Benchmark for NaBiF6 (R-3)

Lattice constant a
- expt.: 5.47 Å (powder)
- expt.: 5.468 Å (powder XRD)
- calculated, DFT-PBEsol: 5.452 Å
- calculated, DFT-r2SCAN: 5.31 Å

Volume
- expt.: 16.36 Å³/atom (diffraction)
- calculated, DFT-HSE06: 18.66 Å³/atom
- calculated, PBEsol+D3(BJ): 15.12 Å³/atom
- calculated, r2SCAN+rVV10: 14.72 Å³/atom
- calculated, PET-MAD-S 1.6 (machine-learned potential): 15.53 Å³/atom
- calculated, DFT-PBE: 18.92 Å³/atom
- calculated, DFT (LDA): 13.98 Å³/atom
- calculated, SevenNet-0 (machine-learned potential): 17.81 Å³/atom
- calculated, DFT-PBEsol: 16.47 Å³/atom
- calculated, DFT-r2SCAN: 15.65 Å³/atom
- calculated, HSEsol: 17.71 Å³/atom

Lattice constant c
- expt.: 15.16 Å (powder XRD)
- calculated, DFT-PBEsol: 15.36 Å
- calculated, DFT-r2SCAN: 15.37 Å